First-principles data

Cu (space group R-3m) by HSE -> N(E) within ~0.2 eV of EF 0.235 states/eV per atom, average Fermi velocity 13.15 10⁵ m/s
HfTe2Se (space group Pm, #6) by r2SCAN+D3(BJ) -> N(E) within ~0.4 eV of EF 0.222 states/eV per atom, Voigt–Reuss–Hill shear modulus 18.61 GPa, polycrystalline Young's modulus (Hill) 47.10 GPa, ω_max(Γ) of the simulation cell 237.6 1/cm, mixing energy relative to HfTe3 and HfSe3 in the P-1 structure 18.49 meV/atom, ν_VRH 0.266
Cd2AgInS4 (space group Cm) by r²SCAN -> mean Cd–neighbor distance (4 nearest neighbors) 2.548 Å
AlGeP (space group P3m1), (11-20) surface, 9.8 Å film by SCAN -> electron affinity 4.71 eV
ScKSe2 (space group R-3m, #166), (11-20) surface, t_film = 9.9 Å by HSE -> calculated minimum direct band gap 2.339 eV
Li2MnTeO6 (space group C2), neutral H interstitial, 30-atom cell by GGA-PBEsol (remark: doubtful: the moment doesn't fit the electron count, so bands are partly filled on this k-mesh) -> calculated maximum bandgap in the neighbourhood of the Fermi energy 0.966 eV, calculated energy separation between the highest filled and lowest empty states 0.000 eV
cubic indium germanate, Na substitutional on Ge (Na_Ge), 1/8 substitution by r²SCAN -> net spin magnetisation per cell 3 μ_B, largest local spin magnetic moment μ_spin 0.283 μ_B
neptunium dodecaboride (space group Fm-3m, #225), (001) surface, t_film = 11.1 Å by v2-sregTM -> N(E) within ~0.2 eV of EF 0.238 states/eV per atom, spin polarisation in the vicinity of the Fermi level -8.76 %, largest local spin magnetic moment μ_spin 3.163 μ_B
Ti3Zr3C2N4 (space group Pmm2, #25) by r²SCAN -> N(E) within ~0.4 eV of EF 0.329 states/eV per atom
TiHf3As4 (space group P3m1, #156) by PET-OMat-S (machine-learned potential) -> Voigt–Reuss–Hill shear modulus 66.28 GPa, polycrystalline Young's modulus (Hill) 168.7 GPa, elastic constant C11 178.7 GPa, elastic constant C12 78.96 GPa, elastic constant C13 101.2 GPa, elastic constant C33 198.8 GPa
BaI4 (space group P-1, #2) by HISS -> calculated VBM–CBM gap 2.55 eV
GaCuPt2 (space group I4/mmm, #139), neutral Ga vacancy (V_Ga), 32-atom supercell, elemental reference states by GGA-PBEsol -> formation energy 2.69 eV
AgLa3O6 (space group P2/m, #10), Se substitutional on O (Se_O) (next to 4 La), dopant: Se, 16.7% by GGA-PBEsol -> calculated maximum bandgap in the neighbourhood of the Fermi energy 1.954 eV, calculated energy separation between the highest filled and lowest empty states 0.000 eV
MoNb3N4 (space group Amm2, #38), C substitutional on N (C_N) (next to 1 Mo and 5 Nb), dopant: C, 8.33% by SOGGA -> N(E) within ~0.4 eV of EF 0.213 states/eV per atom
InLa5Se4 (space group I4/m, #87), (110) surface, t_film = 13.7 Å by r²SCAN -> specific surface energy 0.75 J/m²
SnCdGe2O6 (space group C2/c, #15), (010) surface, t_film = 10.0 Å by SG4 -> electron affinity 3.86 eV
Sn6Sb2TeSe3 (space group P-1, #2), neutral Sn vacancy (V_Sn) (next to 3 Sb and 3 Se), 36-site supercell by DFT-LDA (remark: doubtful: the cells may differ in a second way, such as a distortion that only some of them made, so their differences needn't come from the stated change) -> N(E) within ~0.4 eV of EF 0.451 states/eV per atom
NbHfTe4 (space group P-3m1, #164) by HSE06+D3(BJ) -> N(E) within ~0.4 eV of EF 0.376 states/eV per atom
Pt2Fe2Zr4SbAs3 (space group C2, #5) by MACE-MPA-0 (machine-learned potential) -> transverse elastic wave velocity in the polycrystal 2.383 km/s, ΘD (elastic) 300.7 K
B2 rhodium aluminide (space group Pm-3m, #221), Ru substitutional on Al (Ru_Al), dopant: Ru, 12.5% by mBEEF (remark: doubtful) -> net spin magnetisation per cell 2.222 μ_B
Sn5In2 (space group Immm, #71) by HSE (remark: doubtful: it includes the strain energy of another functional's geometry) -> E_form 0.14 eV atom⁻¹
InNi6Sb (space group P4/mmm, #123) by r²SCAN (remark: doubtful: the average over energy may be far from the value at the Fermi level itself, and can even change the other way) -> N(E) within ~0.4 eV of EF 0.796 states/eV per atom
Pt5Co2Mn (space group Fmm2, #42) by r²SCAN -> magnetic moment 1.24 μ_B/atom
NbMo2 (space group P-3m1), (10-10) surface, 3.9 Å film by GGA-PBEsol -> specific surface energy 3.09 J/m²
NiCu4Al2 (space group R3m) by r²SCAN -> N(E) within ~0.2 eV of EF 0.374 states/eV per atom
AlGaCu2Te4 (space group I-42m, #121), Mn substitutional on Cu (Mn_Cu), 1/8 substitution by HISS (remark: doubtful: the moment doesn't fit the electron count, so bands are partly filled on this k-mesh) -> calculated maximum bandgap in the neighbourhood of the Fermi energy 1.269 eV, calculated energy separation between the highest filled and lowest empty states 0.000 eV, net spin magnetisation per cell 4.75 μ_B, largest local spin magnetic moment μ_spin 4.636 μ_B; vs experiment: AlGaCu2Te4 (alloy, I-42d): band gap = 1.42 eV (nanostructure)
GaBP2 (space group Pm, #6) by r2SCANh -> calculated maximum bandgap in the neighbourhood of the Fermi energy 1.317 eV, calculated energy separation between the highest filled and lowest empty states 1.317 eV
IrCrTi2 (space group P4/mmm, #123), neutral Ir antisite on the Ti site (Ir_Ti), 32-atom supercell, elemental reference states by r²SCAN (remark: doubtful: the cells may be in different spin or electronic states, so their differences needn't come from the stated change) -> formation energy -0.12 eV
Al4In2N5As (space group P3m1, #156), Zn substitutional on In (Zn_In) (site 1 of 2), 1/6 substitution by optB86b-vdW (remark: doubtful: it includes the strain energy of another functional's geometry) -> substitution energy E_sub -1.03 eV
copper monosulfide (space group F-43m, #216) by LAK -> N(E) within ~0.4 eV of EF 0.771 states/eV per atom
beta-sodium gallate, (010) surface, t_film = 7.2 Å by GW (G₀W₀@PBE) -> calculated VBM–CBM gap 5.27 eV
Sn3Mg6Sr2 (space group P-62m, #189), (10-10) surface, t_film = 14.9 Å by HSE -> electron work function 3.33 eV